DFT results

With DFT (r2SCAN), we obtain for pyrite-type magnesium peroxide a computed smallest direct gap of 4.710 eV. Measurements on MgO2 (Pa-3) find an optical gap of 4.41 eV (nanostructure, UV-Vis absorption). Calculations on K2NiF4-type Rb2MgF4 (I4/mmm) with hybrid DFT (HSE06) yield a computed smallest direct gap of 8.607 eV.